Calculated properties

PdGa6 (P4/mmm, no. 123) / WC / calculated band gap 0.00 eV
Hf2TiSe6 (C2/m), +1% uniaxial strain along [010] / DFT-r2SCAN / calculated band gap 0.25 eV
TiTaRe3 (Fmm2, no. 42), at 20 GPa / DFT-r2SCAN / calculated band gap 0.00 eV
SrCu2GeS4 (P3221), +4.5% uniaxial strain along [11-20], other dimensions held / DFT-PBEsol / calculated band gap 0.88 eV [experimental value: unstrained SrCu2GeS4 (trigonal): band gap 2.8 eV]
PdSnSe4 (P2_1/c, no. 14) / DFT-HSE06 / calculated band gap 0.00 eV
Pd2AuAgSn4 (P-3m1, no. 164), on the lattice of Pd2AuCuSn4 / DFT-r2SCAN / calculated band gap 0.00 eV
CsH (Pm-3m, no. 221) / GW (G0W0@PBE) / calculated band gap 4.45 eV [experimental value: CsH (Fm-3m): band gap 4.4 eV (at zero pressure)]
AgC2N3 (Pnma, no. 62), +2.4% biaxial strain in the (100) plane, other dimensions held / HSE12s / calculated band gap 5.01 eV
CsRbPtH4 (I-4m2, no. 119), +2% uniaxial strain along [100], other dimensions held / DFT-HSE06 / calculated band gap 3.53 eV
MgTe (F-43m) / rev-vdW-DF2 / calculated band gap 2.36 eV [experimental value: band gap 3.5 eV (quoted in the Experimental column of Table 1)]
LuCuZnAs2 (P3m1, no. 156) / HSEsol / calculated band gap 0.52 eV
TaW2S2Se4 (P3m1, no. 156) / HSE06+D3(BJ) / calculated band gap 0.00 eV